DFT results

| Formula | Symmetry | Case | Method | Remark | Result | observed |
|---|---|---|---|---|---|---|
| Sn₂Hf₂S₇Te | Cm | zirconium at the hafnium position, 1 in 4 | DFT-r2SCAN | - | calculated maximum gap around the Fermi energy 0.252 eV; calculated occupied-unoccupied gap 0.252 eV | - |
| NbTaK₂O₆ | Pm | neutral vacancy on the oxygen sublattice (site 2 of 5), 30-atom cell | DFT-PBEsol | - | calculated maximum gap around the Fermi energy 1.831 eV; calculated occupied-unoccupied gap 0.000 eV | undoped KTa0.5Nb0.5O3 (alloy): band gap 3.6 eV |
| In5AlAs6 | Cm | - | revPBE+D3 | - | calculated maximum gap around the Fermi energy 0.254 eV; calculated occupied-unoccupied gap 0.254 eV | - |
| SnHfS₂Se₂ | P3m1 | fluorine at the sulfur position (next to 3 Hf), 1 in 8 | DFT (LDA) | - | calculated maximum gap around the Fermi energy 0.608 eV; calculated occupied-unoccupied gap 0.000 eV | - |
| Na3As-type Li₃P | - | germanium at the phosphorus position, under +2% of biaxial strain in the (0001) plane, 12.5% Ge | HSE06+D3(BJ) | - | calculated maximum gap around the Fermi energy 0.755 eV; calculated occupied-unoccupied gap 0.000 eV | - |
| Mg₂GeSiN₄ | P2₁ | - | HSE06@PBE | - | calculated maximum gap around the Fermi energy 4.884 eV; calculated occupied-unoccupied gap 4.884 eV | - |
| ScGaO3 | R3c | Si substituting for Ga, 1 in 8 | DFT (LDA) | - | calculated maximum gap around the Fermi energy 3.120 eV; calculated occupied-unoccupied gap 0.000 eV | - |
| In7Te10 | R32 | I substituting for Te (site 2 of 5), 1 in 20 | DFT-PBEsol | - | calculated maximum gap around the Fermi energy 0.671 eV; calculated occupied-unoccupied gap 0.000 eV | - |
| wurtzite MgTe | P6₃mc | neutral vacancy on the magnesium sublattice, 36-atom cell | PBE0 | - | calculated maximum gap around the Fermi energy 2.482 eV; calculated occupied-unoccupied gap 0.855 eV; cell spin magnetic moment 2 Bohr magnetons; highest spin magnetic moment among all atomic sites 0.298 Bohr magnetons | undoped MgTe (β, wurtzite, P63mc): band gap 3.49 eV (direct) |
| ordered In₀.₇₅Ga₀.₂₅P | Pmm2 | magnesium at the indium position (site 2 of 2), under +1.5% of biaxial strain in the (001) plane, 1 in 12 | DFT-r2SCAN | - | calculated maximum gap around the Fermi energy 1.302 eV; calculated occupied-unoccupied gap 0.000 eV | In0.75Ga0.25P (P63mc): band gap 1.6 eV (nanostructure, 10 K, photoluminescence assigned to band-to-band emission) |
| AlScO₃ | R3m | - | mBJ | - | calculated maximum gap around the Fermi energy 5.558 eV; calculated occupied-unoccupied gap 5.558 eV | - |
| ordered Ge₀.₅Si₂.₅N₄ | Pm | neutral vacancy on the silicon sublattice (site 3 of 5), 28-atom cell | r2SCAN0 | doubtful: the moment doesn't fit the electron count, so bands are partly filled on this k-mesh | calculated maximum gap around the Fermi energy 3.825 eV; calculated occupied-unoccupied gap 0.000 eV; cell spin magnetic moment 3 Bohr magnetons; highest spin magnetic moment among all atomic sites 0.842 Bohr magnetons | - |